* K2Pt(NO2)3Cl3 in P21/m: r²SCAN+rVV10 atomic volume 17 Å3/atom
* TlBiO2 in C2/c: r²SCAN+rVV10 atomic volume 20 Å3/atom
* lithium hexafluorostannate in P-31m: r²SCAN+rVV10 atomic volume 10 Å3/atom
* Ce3Ni4Si4 in Immm: r2SCAN atomic volume 17 Å3/atom
* Rb2Na2In2O3 in P-1: optB86b-vdW atomic volume 23 Å3/atom
* ThRuC2 in Amm2: r²SCANh atomic volume 14 Å3/atom
* LaPdTl in P-62m: r2SCAN atomic volume 25 Å3/atom; vs experimental value: volume = 24.02 Å³/atom (diffraction)
* PrOsGe in P4/nmm: r2SCAN atomic volume 22 Å3/atom